{"formula": "GaTe", "sg": "Fmm2", "xc": "optPBE-vdW", "calculated smallest direct gap [eV]": 0.462, "measured": "GaTe (P63/mmc): smallest direct gap 1.45 eV (film, optical transmission)"}
{"formula": "Sr4GeTe5", "sg": "I4/mmm", "case": "constrained to the Sr4SnTe5 lattice", "xc": "GW (G0W0@HSE06)", "calculated smallest direct gap [eV]": 1.673}
{"formula": "RbTaSBr4", "sg": "C2", "xc": "optB88-vdW", "calculated smallest direct gap [eV]": 1.945}
{"formula": "Mg3Zn2O5", "sg": "I4/mmm", "case": "at 12 gigapascals", "xc": "evGW0@r2SCAN", "calculated smallest direct gap [eV]": 6.389}
{"formula": "Cd3ZnS2Te2", "sg": "R3m", "xc": "N12", "calculated smallest direct gap [eV]": 0.202}
{"formula": "CuCd2InSe4", "sg": "Cm", "case": "+2% (010) biaxial strain, out-of-plane dimension fixed", "xc": "SOGGA11-X", "calculated smallest direct gap [eV]": 2.330, "measured": "unstrained CuCd2InSe4 (alloy, F-43m): band gap 1.05 eV"}
{"formula": "Si2GeSn", "sg": "Fmm2", "xc": "HSE06", "calculated smallest direct gap [eV]": 0.744}
{"formula": "CuNbO3", "sg": "C2/m", "case": "+1.5% biaxial strain in the (100) plane", "xc": "HSE06", "calculated smallest direct gap [eV]": 2.430, "energy relative to the unstrained cell [meV/atom]": 1.970, "mean in-plane stress, positive in tension [GPa]": 1.525, "measured": "unstrained CuNbO3 (C2/m): smallest direct gap 2.09 eV (powder, diffuse reflectance)"}
{"formula": "Ag2PAsO6", "sg": "P-1", "xc": "HSE06", "calculated smallest direct gap [eV]": 2.518}
{"formula": "MgIn2HfO6", "sg": "R3", "case": "[11-20] axis strained by -4.5%, remaining dimensions unchanged", "xc": "SCAN", "calculated smallest direct gap [eV]": 3.407}
{"formula": "PbLaAuSeTe2", "sg": "Cmcm", "case": "on the lattice of PbLaAgSeTe2", "xc": "HSE06", "calculated smallest direct gap [eV]": 1.324}
{"formula": "SrSnNb2O8", "sg": "C2/m", "xc": "HSE06", "calculated smallest direct gap [eV]": 5.935}
{"formula": "InGa6Sb7", "sg": "R3m", "xc": "r2SCAN", "remark": "doubtful: the gap is so narrow that the bands may be crossed or inverted", "calculated smallest direct gap [eV]": 0.099}
{"formula": "CaZrN2", "sg": "R-3m", "case": "(0001)-plane biaxial strain: +1%", "xc": "LDA (VWN)", "calculated smallest direct gap [eV]": 1.042}
{"formula": "Mg3Cd2HgSe6", "sg": "P3m1", "xc": "B3LYP", "calculated smallest direct gap [eV]": 1.824}
{"formula": "Al5P3BiSb", "sg": "R3m", "case": "applied [1-100]–[0001] shear of +5.4%", "xc": "HISS", "remark": "doubtful", "calculated smallest direct gap [eV]": 0.898}
{"formula": "Ba4SiGeTe4Se4", "sg": "Pm", "xc": "DD-RSH-CAM", "calculated smallest direct gap [eV]": 2.165}
{"formula": "Ag3AsO4", "sg": "R3c", "case": "constrained to the Ag3PO4 lattice", "xc": "revTPSS", "remark": "doubtful: the gap is so narrow that the bands may be crossed or inverted", "calculated smallest direct gap [eV]": 0.259, "measured": "unstrained Ag3AsO4 (P-43n): band gap 1.55 eV (powder, diffuse reflectance)"}
{"formula": "CsRbHOCl", "sg": "P1", "case": "+1.5% (001) biaxial strain, out-of-plane dimension fixed", "xc": "GW (G0W0@HSE06)", "calculated smallest direct gap [eV]": 6.072}
{"formula": "Cd2CuInS4", "sg": "I-42m", "case": "on the lattice of Mg2CuInS4", "xc": "LDA", "calculated smallest direct gap [eV]": 0.302}
{"formula": "θ-Al2O3", "sg": "C2/m", "case": "at 3 gigapascals", "xc": "HSE06", "calculated smallest direct gap [eV]": 7.035, "measured": "Al2O3 (α (corundum), R-3c) at ambient pressure: band gap 9.0 eV (approximate value)"}
{"formula": "SrCdAsI", "sg": "R-3m", "case": "(0001)-plane biaxial strain: +2%", "xc": "HSE06+D3(BJ)", "calculated smallest direct gap [eV]": 1.367, "energy relative to the unstrained cell [meV/atom]": 5.852, "mean in-plane stress, positive in tension [GPa]": 1.476}
{"formula": "Cd3Zn3S2Se4", "sg": "P3m1", "case": "[1-100] axis strained by +1.6%, remaining dimensions unchanged", "xc": "r2SCAN", "calculated smallest direct gap [eV]": 1.233}
{"formula": "hexagonal Ga2S3", "xc": "HSE06", "calculated smallest direct gap [eV]": 2.936, "measured": "Ga2S3 (Cc): band gap 3.2 eV"}
{"formula": "SrSn4Se2S3", "sg": "Immm", "xc": "HISS", "calculated smallest direct gap [eV]": 0.668}
{"formula": "InGa4Sb5", "sg": "R3m", "case": "+1.2% biaxial strain in the (0001) plane", "xc": "PBE0", "calculated smallest direct gap [eV]": 0.814, "energy relative to the unstrained cell [meV/atom]": 3.250, "mean in-plane stress, positive in tension [GPa]": 1.423}
{"formula": "Lu2C3N6", "sg": "R32", "case": "(10-10)-plane biaxial strain: +2.25%", "xc": "r2SCAN", "calculated smallest direct gap [eV]": 3.972}
{"formula": "Cu2CdGeSeTe3", "sg": "Cm", "case": "(001)-plane biaxial strain: +0.75%", "xc": "HSE06", "calculated smallest direct gap [eV]": 0.697, "energy relative to the unstrained cell [meV/atom]": 0.604, "mean in-plane stress, positive in tension [GPa]": 0.469}
{"formula": "CdBe4S2Se3", "sg": "Imm2", "case": "+3% [010] uniaxial strain", "xc": "HSE06", "calculated smallest direct gap [eV]": 3.071}
{"formula": "CdY4Se7", "sg": "Cm", "xc": "HSE06", "calculated smallest direct gap [eV]": 1.974}
{"formula": "CsBaCl3", "sg": "P4/mbm", "case": "constrained to the CsSrCl3 lattice", "xc": "MS1", "calculated smallest direct gap [eV]": 6.005}
{"formula": "AlTaO4", "sg": "F-43m", "case": "on the lattice of AlVO4", "xc": "QSGW", "calculated smallest direct gap [eV]": 8.991}